DFT results

PET-OMAD-S (machine-learned potential) run on TiHfCN [P4/mmm], neutral H interstitial defect, 32-atom cell, chemical potentials of the pure elements finished: defect formation energy = 1.2 eV
WC run on zinc-blende ZnSe finished: hole mass (harmonic mean over directions) = 0.210 m_e [lab value: hole mass = 0.6 m_e (zincblende)]
SevenNet-0+D3(BJ) (machine-learned potential) run on Ga8As7S [P-4m2], two solute atoms far from each other finished: interaction energy of the pair (negative for attraction) = 0.104 eV
DFT (PBE) run on SnSi4C5 [R3m], Bi substitutional on Si (site 3 of 4), 1 in every 16 substituted (remark: doubtful: it includes the strain energy of another functional's geometry) finished: substitution energy = 5.3 eV
r2SCAN+rVV10 run on MnBi2Se2Te2 [R-3m], sheet, 2 layers finished: largest spin moment on one atom = 4.321 μB
rigid-ion Morse (force field) run on periclase (magnesium monoxide), (110) surface plane, d_slab = 15.0 Å finished: surface energy = 2.0 J/m² [lab value: MgO (Fm-3m): surface energy = 1.2 J/m² (298 K)]
DFT (PBEsol) run on Pd [Fm-3m], Pt substituting for Pd, 1 in 27 (remark: doubtful) finished: density of states within about 0.4 eV of the Fermi level = 1.647 states/eV per atom
MS2 run on rock-salt stannous selenide, (001) surface plane, d_slab = 8.9 Å finished: calculated band gap = 0.2 eV [lab value: bulk SnSe (Pnma): band gap = 0.9 eV (approximate)]
DFT (PBEsol) run on InGaNSb [P3m1] finished: volume = 21 Å³ per atom
PBEsol+D3(BJ) run on Zn2InAlGa2O8 [Cm] (remark: doubtful: it includes the strain energy of another functional's geometry) finished: energy of mixing from Zn2InAl3O8 and Zn2InGa3O8 in the Cm structure = -14.07 meV/atom
DFT (PBEsol) run on Ba3TaTi2O9 [P-3m1], neutral Ba vacancy (site 1 of 2), 30-atom cell, chemical potentials of the pure elements (remark: doubtful: it includes the strain energy of another functional's geometry) finished: defect formation energy = 4.9 eV
TPSS run on ThOS [P4/nmm], (100) surface, 9.8 Å film finished: calculated band gap = 2.0 eV [lab value: ThOS (P4/nmm): optical gap = 2.22 eV (at an unstated temperature, by optical absorption, on a single crystal)]
PBEsol+D3 run on 3C-carborundum [F-43m], neutral Li interstitial defect, simulation box of 32 atoms (remark: doubtful: the moment doesn't fit the electron count, so bands are partly filled on this k-mesh) finished: net spin moment of the cell = 0.674 μB, largest spin moment on one atom = 0.009 μB
PET-MAD-S 1.6 (machine-learned potential) run on Hf2Zr3TaN6 [P3m1] finished: elastic constant C44 = 154.1 GPa, Poisson's ratio (Hill average) = 0.191
DFT (PBE) run on MoSSe [P-6m2], neutral Mo-on-S antisite, 24-atom cell finished: net spin moment of the cell = 2 μB, largest spin moment on one atom = 1.947 μB
HSE06 hybrid DFT run on zinc-blende SiGe, (110) surface plane, d_slab = 5.9 Å, hydrogen termination finished: electron affinity = 2.9 eV
DFT (PBEsol) run on Al5Ga3Te4Se4, sheet (remark: doubtful: the cell and its end members may not have kept one structure) finished: energy of mixing from Ga2TeSe and Al2TeSe as such sheets = -17.14 meV/atom
AM05 run on MgZn3S2Se2 [Amm2], neutral antisite Se on the Mg sublattice, 32-atom cell, chemical potentials of the pure elements (remark: doubtful: it includes the strain energy of another functional's geometry) finished: defect formation energy = 4.2 eV
DFT (PBEsol) run on B1 scandium(III) nitride, (110) surface plane, d_slab = 14.2 Å finished: calculated band gap = 0.0 eV [lab value: bulk ScN (Fm-3m): band gap = 0.9 eV]
r2SCAN meta-GGA run on Co2Pd [P-3m1] finished: calculated band gap = 0.0 eV
r2SCAN meta-GGA run on copper chromium disulfide [R3m], neutral antisite Cu on the Cr sublattice, simulation box of 28 atoms finished: mean outward shift of the defect site's first shell of neighbours = 0.026 Å, largest shift of a host atom = 0.167 Å
GFN1-xTB (tight binding) run on GeSi3 [R3m], neutral Si vacancy (site 3 of 6), 32-atom cell (remark: doubtful: the cell, or its vacuum, may be too small for this result) finished: calculated widest gap near the Fermi level = 0.207 eV, calculated gap between filled and empty levels = 0.207 eV
SCAN run on CaRhO3 [Cmcm], N substitutional on O (4-fold site), 16.7% N doping (remark: doubtful: the run may have ended in a false, metastable or unconverged electronic or spin state) finished: density of states within about 0.4 eV of the Fermi level = 0.338 states/eV per atom, net spin moment of the cell = 0.000 μB, largest spin moment on one atom = 0.000 μB
DFT (PBE) run on MgNiO2 [R-3m], neutral Mg vacancy, 28-atom cell, from the pure elements finished: defect formation energy = 4.7 eV
PBE+rVV10L run on KMgBi, slab model of the (100) surface, slab thickness of about 7 Å, indexed in the ordered cell, K atoms nearest the surface replaced with In (remark: doubtful: the gap is so narrow that the bands may be crossed or inverted) finished: calculated smallest direct gap = 0.136 eV
vdW-DF-cx run on ZrGa3 [I4/mmm] finished: density of states within about 0.2 eV of the Fermi level = 0.281 states/eV per atom, mean Fermi velocity = 7.280 10⁵ m/s
DFT (PBEsol) run on 3R-calcium disilicide [R-3m], Ni substitutional on Si, -1.2% biaxial strain in the (0001) plane, 1/32 doping finished: density of states within about 0.4 eV of the Fermi level = 0.285 states/eV per atom
r2SCAN meta-GGA run on W3MoS8 [Pmm2], neutral antisite Mo on the S sublattice (site 2 of 4), simulation box of 24 atoms finished: net spin moment of the cell = 2 μB, largest spin moment on one atom = 1.941 μB
r2SCAN meta-GGA run on Ag4Al [R-3m], (10-11) surface plane, d_slab = 10.0 Å finished: surface energy = 1.0 J/m²
DFT (PBE) run on Cd2STe [R3m], (11-20) surface plane, d_slab = 6.7 Å finished: surface energy = 0.2 J/m²
revPBE run on Hf3As2S3 [P-62m] finished: density of states within about 0.4 eV of the Fermi level = 0.170 states/eV per atom
PET-MAD-S 1.6 (machine-learned potential) run on SrAgCuSi [R3m], (11-20) surface plane, d_slab = 4.2 Å finished: surface energy = 0.9 J/m²